HSE06 predicts that Na2TlPTe4 [I-42m] has a mean electron mass of 0.85 m_e. HISS predicts that GaIn3AlN5 [R3m] has a mean electron mass of 0.18 m_e. GAM predicts that Pb2HfCaO6 [F-43m] has an energy of formation of -1.73 eV/atom. PBEsol gives B2 RhMn a volume of 13.5 Å³/atom. In the lab, RhMn (Pm-3m) shows a volume of 14.10 Å³/atom (diffraction).